Computed values

CrMnTe$_{2}$ (P$\bar{3}$m1), (10$\bar{1}$0) surface plane, slab thickness = 3.5 Å / PBE / density of states within about 0.2 eV of the Fermi level: 0.657 states/eV per atom / spin polarisation near the Fermi level: -7.57 % / largest spin moment on one atom: 4.122 μB
nickel monosilicide (NiSi) (Pmmn), (010) surface plane, slab thickness = 13.1 Å / r2SCAN / mean distance to the nearest neighbour: 2.308 Å / distance between the film's outermost nuclei: 11.40 Å / shortest distance between two atoms: 2.255 Å
RuCuAl$_{4}$ (I422) / PET-OMat-S (machine-learned potential) / elastic constant C44: 41.93 GPa
molybdenum disulphide (MoS$_{2}$), nanosheet / optB86b-vdW / ionization energy: 6.11 eV
Ta$_{3}$Ge$_{4}$Si$_{2}$ (C2), (001) surface plane, slab thickness = 13.4 Å / LDA (remark: doubtful: it includes the strain energy of another functional's geometry) / surface energy: 2.41 J/m²
YScInN$_{3}$ (P3m1), (11$\bar{2}$0) surface plane, slab thickness = 8.3 Å / MACE-MPA-0+D3(BJ) (machine-learned potential) / surface energy: 2.28 J/m²
SnPtS$_{3}$Se (Ima2), S$_{\mathrm{Pt}}^{0}$, 24-site supercell / PBEsol / theoretical widest gap near the Fermi level: 0.439 eV / theoretical gap between filled and empty levels: 0.439 eV
Mg$_{2}$CdHg$_{2}$S$_{2}$Te$_{3}$ (Cm) / r2SCAN / theoretical band gap: 0.91 eV
Ti$_{2}$Pt$_{2}$SiGe (P$\bar{4}$m2) / PBE / theoretical widest gap near the Fermi level: 0.910 eV / theoretical gap between filled and empty levels: 0.910 eV
TaV$_{5}$N$_{6}$ (P$\bar{6}$2m) / PBEsol / formation energy: -1.28 eV per atom
Cu$_{2}$NI (C2), (100) surface plane, slab thickness = 9.3 Å / PBEsol (remark: doubtful) / work function: 5.49 eV
WSSe (P$\bar{6}$m2), Nb$_{\mathrm{W}}$ (next to 6 S), 1 in every 8 substituted / r²SCAN+rVV10 / theoretical widest gap near the Fermi level: 0.784 eV / theoretical gap between filled and empty levels: 0.000 eV; vs lab value: WSSe (P3m1): optical gap 1.89 eV (film, 1 layer, 4 K, reflectance contrast and photoluminescence)
GeBi2Te4 (R-3m), neutral Bi vacancy, 28-atom cell, from the pure elements / optB88-vdW (remark: doubtful: it includes the strain energy of another functional's geometry) / formation energy: 2.24 eV
AgO4I (I-42m), (100) surface, 7.8 Å film / RPBE / electron affinity: 5.91 eV
copper gallium telluride (CuGaTe$_{2}$) (R$\bar{3}$m), (11$\bar{2}$0) surface plane, slab thickness = 6.1 Å / r2SCAN / work function: 4.82 eV
W2S3Se (Cm), sheet, 3 layers / PET-OMAD-S+D3(BJ) (machine-learned potential) / cleavage energy: 0.96 J/m²